First-principles data

According to hybrid DFT (HSE06), SnNbZr (I4/mmm, No. 139) (remark: doubtful: it includes the strain energy of another functional's geometry) has a formation energy from the elements of -0.51 eV atom⁻¹.
According to HSE12s, a (110) slab of In4MgSr5 (P4/mmm, No. 123) (film thickness 5.7 Å) has a density of states within about 0.2 eV of the Fermi energy of 0.739 states/eV per atom.
According to DFT (PBEsol), Ni2HfGe2 (P4/nmm) has a softest optical mode frequency at q = 0 (negative if unstable) of 64.62 cm-1.
According to hybrid DFT (HSE06), a neutral vacancy on the thallium sublattice (VTl) (6-fold site) in Tl3Cs2Br5 (C2/m, No. 12) (30-atom cell, chemical potentials of the pure elements) (remark: doubtful: it includes the strain energy of another functional's geometry) has a defect formation energy of 2.53 eV.
According to Stillinger-Weber (force field), Zn8Cd2Se7STe2 (C2, No. 5) has a vt (polycrystal) of 2.308 km s⁻¹ and a ΘD (elastic) of 264.7 K.
At the vdW-DF level, a (0001) slab of CoMgO3 (R-3, No. 148) (film thickness 18.0 Å) shows a max. atomic spin moment ms of 0.746 μ_B.
According to r2SCAN+D3(BJ), a neutral Mg-on-Au antisite in MgSc2Au (P4/mmm) (32-atom cell, from the pure elements) has a defect formation energy of 1.91 eV.
At the DFT (PBEsol) level, a (110) slab of Pb5S3Se2 (I4/mmm, No. 139) (film thickness 12.0 Å) shows an ionization potential (IP) of 4.39 eV.
At the r2SCAN+rVV10 level, ScRbS2 (R3m, No. 160) shows an atomic volume of 24.1 A^3/atom. Experimentally, ScRbS2 (R-3m) has a volume of 23.98 Å³/atom (293 K, diffraction).
At the PET-OMAD-S+D3(BJ) (machine-learned potential) level, Cu4Mg2SiGeSe4S4 (Amm2) shows a vt (polycrystal) of 2.276 km s⁻¹ and a ΘD (elastic) of 283.8 K.
According to mTASK, a (100) slab of ZrLi2O3 (Cmmm, No. 65) (film thickness 6.3 Å) has a theoretical VBM–CBM gap of 3.03 eV. When bulk ZrLi2O3 (C2/c) is measured, the smallest direct gap is 5.5 eV (powder, UV-vis diffuse reflectance).
According to MACE-MPA-0 (machine-learned potential), Al2NiPtTi2 (P-6m2, No. 187) has a compression modulus of 141 GPa.
At the hybrid DFT (HSE06) level, Sn4Cu2Au (R-3m, No. 166) (remark: doubtful: it includes the strain energy of another functional's geometry) shows a formation energy from the elements of -0.03 eV atom⁻¹.
At the HISS level, a (001) slab of AuScCaTe3 (P2_1/m, No. 11) (film thickness 9.6 Å) shows a theoretical Eg^dir of 1.291 eV.
At the DFT (r2SCAN) level, a (100) slab of Cu5Ge (C2/m, No. 12) (film thickness 15.3 Å) shows a surface energy γ of 1.51 J m⁻².
At the PBEsol+SOC level, a (100) slab of RuMnLaP2 (I-4m2, No. 119) (film thickness 4.0 Å) (remark: doubtful) shows an E_vac − EF of 3.81 eV.